Simulation summary

tetragonal La2RuMnSi2 (P-4m2, no. 115) by DFT (PBEsol) => calculated band-gap energy 0.00 eV
YScSi2O7 (C2/m), neutral O vacancy (site 5 of 5), 44-atom cell by DFT (r2SCAN) => mean radial shift ⟨Δr⟩ of the defect's first neighbours (negative if inward) -0.224 Å, largest atomic shift in the host crystal 0.224 Å
orthorhombic FeCoPtNi(110) slab (Pmm2, no. 25), 8.4-Å-thick slab by DFT (PBEsol) => total magnetic moment per atom 1.40 Bohr magnetons per atom
rhombohedral Ca2NBr(11-20) slab (R-3m, no. 166), 7.3-Å-thick slab by HSE06@PBE => CBM depth below vacuum 1.61 eV
2H-AlP(11-20) slab, 5.8-Å-thick slab by AM05 => ionization potential 5.59 eV
rock-salt RbCl (Fm-3m), neutral Cl vacancy, 32-atom cell by AM05 (remark: doubtful) => net spin magnetization integrated over the cell 1 μ_B
Ga5P4As (Imm2), (100) surface, 5.9 Å film by HSE06@PBE => calculated band-gap energy 1.07 eV; vs measured: bulk GaP0.8As0.2 (alloy, F-43m): band gap 2.06 eV (polycrystal, indirect, photovoltaic and luminescence)
AgBP2S6 (C2) by rVV10 => ΔHf -0.20 eV atom⁻¹
tetragonal ordered Sc0.5Al0.5N (P4/mmm, no. 123) by MACE-MPA-0 (machine-learned potential) => V/N 10.2 Å^3/atom
WMoSSe3 (Cm), sheet, 1 layer by DFT (PBE) (remark: doubtful) => ionization potential 5.39 eV
cubic ordered Sn0.125Si0.875 (P-43m, no. 215), substitutional boron impurity at the silicon site (B_Si) (next to 4 Si), site fraction 1/28 by DFT (PBE) => length of lattice vector a 5.558 Å, average of the 4 shortest interatomic distances from the doping site 2.091 Å, per-atom volume change ΔV/V0 -2.893 %
trigonal TaSi2 (P3212, no. 153) by PW91 => DOS near EF (about ±0.4 eV) 0.301 states/eV per atom
hexagonal Co6MoSi6 (P6/mmm, no. 191) by PET-OMat-S (machine-learned potential) => elastic stiffness c44 133.1 GPa
Si3CGe2 (Imm2) by PET-MAD-S 1.6 (machine-learned potential) => V/N 16.9 Å^3/atom
rhombohedral ordered Ba0.5Sr0.5F2 (R-3m, no. 166) by DFT-LDA (remark: doubtful) => direction-averaged hole mass mh (harmonic mean) 4.553 m_e
orthorhombic MgCd2HgTe4 (Amm2, no. 38) by PET-OMat-S (machine-learned potential) => V/N 36.0 Å^3/atom
monoclinic SnSSe (P21/m, no. 11) by PET-MAD-S 1.6+D3(BJ) (machine-learned potential) => ΔHf -0.51 eV atom⁻¹
1T-HfS2 (P-3m1), sheet, 1 layer by GLLB-SC => direction-averaged hole mass mh (harmonic mean) 0.297 m_e
γ-InSe (R3m), sheet, 3 layers by DFT (r2SCAN) => CBM depth below vacuum 4.59 eV; vs measured: InSe (layered, R3m): electron affinity 4.45 eV (few layers)
monoclinic PbSnS2 (P21/m, no. 11), ultrathin sheet, N = 3 layers by DFT-LDA => direction-averaged hole mass mh (harmonic mean) 0.453 m_e
monoclinic Ga4Al2AsN3P2 (C2, no. 5) by PBEsol+D3(BJ) (remark: doubtful: it includes the strain energy of another functional's geometry) => ΔHf -0.45 eV atom⁻¹
GaAlB2N4 (P3m1) by DFT (PBE) => elastic stiffness c13 101.2 GPa, elastic stiffness c33 637.9 GPa, elastic stiffness c44 121.1 GPa, Poisson's ratio νH in the Hill approximation 0.267, calculated Vickers hardness (empirical relation) 19.56 GPa, longitudinal wave velocity of the polycrystalline aggregate 9.820 km s⁻¹
ferroelectric LiTaO3(11-20) slab (R3c, no. 161), 7.7-Å-thick slab by DFT (PBE) => ionization potential 6.88 eV
galena (PbS) (Fm-3m), (110) surface, 18.8 Å film by optB86b-vdW => CBM depth below vacuum 4.27 eV; vs measured: PbS (Fm-3m): electron affinity 4.6 eV (300 K)
In2Ga2AlP5 (R3m) by DFT (PBEsol) => frequency of the lowest Γ-point optical mode (negative values denote imaginary frequencies) 43.77 cm-1
hexagonal MoNiP (P-62m, no. 189), substitutional arsenic impurity at the phosphorus site (As_P) (3-fold site), site fraction 1/9 by DFT (r2SCAN) (remark: doubtful: it includes the strain energy of another functional's geometry) => energy of substitution 1.19 eV
cubic Cs2YAgF6(110) slab (Fm-3m, no. 225), 6.6-Å-thick slab by DFT (PBE) => CBM depth below vacuum 2.95 eV
chalcopyrite MgSiAs2 (I-42d), (110) surface, 6.3 Å film by HSEsol => calculated band-gap energy 0.97 eV; vs measured: bulk MgSiAs2 (I-42d): band gap 1.83 eV
zincblende BP, substitutional germanium impurity at the phosphorus site (Ge_P), site fraction 1/27 by PET-OMat-S (machine-learned potential) => energy of substitution 2.03 eV
rhombohedral BiAsSeTe2 (R3m, no. 160), ultrathin sheet, thickness 1 layer by HSE06@PBE => calculated direct gap Eg,dir 1.503 eV
triclinic Ga3Al2BAsSb5 (P1, no. 1) by DFT-LDA => length of lattice vector a 4.130 Å, unit cell dimension b 7.181 Å, c 10.94 Å
vaesite (NiS2), substitutional selenium impurity at the sulfur site (Se_S), dopant: Se, 12.5% by DFT (PBE) => DOS near EF (about ±0.4 eV) 0.716 states/eV per atom